First-principles data

1. C6H8As2O4S (P2_1/m): rVV10 volume 13.6 Å³ per atom
2. ZrTi2PdNi3P4 (Pm): TM computed band gap 0.00 eV
3. Ru4NiCu5 (P3m1): r²SCAN formation energy 0.20 eV per atom
4. NaFeS2 (I-42d): r²SCAN volume 22.7 Å³ per atom [experimental value: NaFeS2 (I222): volume = 22.84 Å³/atom (diffraction)]
5. NbRu2Al3 (P4/mmm): r²SCAN bulk modulus 189 GPa
6. C9H8BrNO2 (P-1), at 4 GPa: r2SCANh computed band gap 2.34 eV
7. SrAl2SnO6 (P-3m1): r2SCAN+D3(BJ) volume 11.9 Å³ per atom
8. MoPt3 (R-3m): r²SCAN density 18.50 g/cm³, mean distance to the nearest neighbour 2.738 Å, lattice constant a 2.775 Å, lattice constant c 27.51 Å, mean distance from the Pt site to its 12 nearest neighbours 2.798 Å
9. Ga6AlAsSb6 (R3m), -2% biaxial strain in the (0001) plane: PBEsol volume 27.0 Å³ per atom
10. URe2 (P63/mmc), +2% uniaxial strain along [0001]: PBEsol density of states within about 0.4 eV of the Fermi level 1.737 states/eV per atom, uniaxial stress, positive in tension 3.591 GPa
11. Zr6ZnSb2 (P-62m), at 3 GPa: vdW-DF2 volume 22.8 Å³ per atom
12. KAgHgS2 (C2/m): r²SCAN volume 26.9 Å³ per atom
13. CaIr2In7 (I4/mmm): r²SCAN bulk modulus 77 GPa
14. AgCuIn (P-6m2), at 3 GPa: PET-MAD-S 1.6 (machine-learned potential) volume 16.6 Å³ per atom
15. Ti5Al3C (P63/mcm): PET-OMAD-S (machine-learned potential) shear modulus (Hill average) 64.84 GPa, Young's modulus (Hill average) 162.1 GPa, elastic constant C11 212.4 GPa, elastic constant C12 55.19 GPa, elastic constant C13 75.92 GPa, elastic constant C33 142.5 GPa
16. BaLu2O4 (Fd-3m): PBEsol formation energy -3.35 eV per atom
17. MnRuCo3Ni3 (Amm2): PET-OMat-S (machine-learned potential) shear modulus (Hill average) 86.40 GPa, Young's modulus (Hill average) 219.7 GPa, Poisson's ratio (Hill average) 0.272, longitudinal speed of sound in a polycrystal 5.469 km/s, transverse speed of sound in a polycrystal 3.063 km/s, elastic Debye temperature 450.1 K
18. kesterite Cu2ZnSiS4: HSE12s volume 18.4 Å³ per atom [experimental value: Cu2ZnSiS4 (Pmn21): volume = 18.26 Å³/atom (296 K, diffraction)]
19. TlCu2InCl6 (R-3), -2.25% uniaxial strain along [11-20], other dimensions held: r²SCAN energy relative to the unstrained cell 2.251 meV/atom, uniaxial stress, positive in tension -0.952 GPa
20. RuPt2NiAl4 (Cmmm): PBEsol formation energy -0.83 eV per atom
21. Y2Ni8SiGe (Immm), +2% biaxial strain in the (001) plane: PBEsol volume 13.7 Å³ per atom
22. C14H24Si2 (C2/m): rVV10 (remark: doubtful: two programs disagree under rVV10) mean electron effective mass 2.38 electron masses
23. C6H5N3OS (P2_1), at 6 GPa: HSE06+BSE binding energy of the lowest direct exciton 1.865 eV, energy of the lowest bright exciton 2.602 eV
24. Mg2NiO4 (Imma): N12-SX computed band gap 2.23 eV
25. Ba3Cu2P4 (C2/m): HISS volume 23.1 Å³ per atom
26. ScZr4TiPb4 (P4/m): vdW-DF3-opt2 density of states within about 0.2 eV of the Fermi level 1.012 states/eV per atom
27. MnCo4Pd4 (I4/mmm), on the lattice of MnCo4Ni4: PBEsol+DMFT largest lasting moment of a d shell in the paramagnet 3.219 μB, largest instantaneous moment of a d shell 3.460 μB
28. Se2S (P1), -2.4% biaxial strain in the (001) plane: r2SCAN+D3(BJ) (remark: doubtful) hole mass (harmonic mean over directions) 0.942 m_e
29. AgCu (P4/mmm), -2.25% uniaxial strain along [110], other dimensions held: PET-OMat-S (machine-learned potential) energy relative to the unstrained cell 3.490 meV/atom, uniaxial stress, positive in tension -3.413 GPa
30. CsScTe2 (P6_3/mmc): LDA volume 33.2 Å³ per atom
31. MgPdAu6 (I4/mmm), -1.6% biaxial strain in the (001) plane: LDA density of states within about 0.2 eV of the Fermi level 0.298 states/eV per atom
32. Ni3AlSn2 (P4/mmm), at 2.5 GPa: r²SCAN computed band gap 0.00 eV